[DFT (PBEsol)] L12 LaSn3 (space group Pm-3m), +2.25% uniaxial strain along [001], other dimensions held: E_strain = 3.765 meV atom⁻¹, applied uniaxial stress (σ > 0 for tension) = 1.899 GPa
[DFT (LDA)] Nb3VC2 (space group P3m1): mean atomic volume = 12.9 Å³ per atom
[DFT (PBEsol)] alpha-Si3N4 (space group P31c), biaxially strained by -1.5% in the (10-10) plane: E_strain = 6.928 meV atom⁻¹, ⟨σ∥⟩ (tension positive) = -7.114 GPa
[optB88-vdW] ordered Sn0.125Si0.375Ge0.5 (space group P-4m2) (remark: doubtful: it includes the strain energy of another functional's geometry): configurational energy (I212121 ordering taken as zero) = 6.748 meV atom⁻¹
[PBE+D3(BJ)] zinc-blende CdSe (space group F-43m), -0.75% biaxial strain in the (111) plane: mean atomic volume = 28.4 Å³ per atom [lab value: unstrained CdSe (P63mc): volume = 28.05 Å³/atom (diffraction)]
[WC] Si4C3Ge (space group R3m): calculated energy gap = 0.00 eV
[DFT (PBE)] Ni8PI (space group P-4): formation enthalpy = 0.09 eV per atom
[PBE+D3(BJ)] NbW3S7Se (space group Cm), +2% strain applied along the [100] axis: near-Fermi-level density of states (DOS, window half-width ≈ 0.4 eV) = 0.240 states/eV per atom, E_strain = 1.096 meV atom⁻¹, applied uniaxial stress (σ > 0 for tension) = 1.093 GPa
[DFT (PBE)] ordered TiSi0.5Ge0.5 (space group Pmmm), biaxially strained by +3% in the (001) plane: near-Fermi-level density of states (DOS, window half-width ≈ 0.2 eV) = 0.586 states/eV per atom, ⟨σ∥⟩ (tension positive) = 4.440 GPa
[PET-OMAD-S (machine-learned potential)] ordered AgIn0.5Ga0.5Te2 (space group Fmm2): formation enthalpy = -0.20 eV per atom
[PET-OMAD-S (machine-learned potential)] NaHgSc2Te4 (space group P4/mmm): formation enthalpy = -0.82 eV per atom
[DFT (PBEsol)] ZrVSiGe (space group Pmm2), at 10 GPa: mean atomic volume = 15.0 Å³ per atom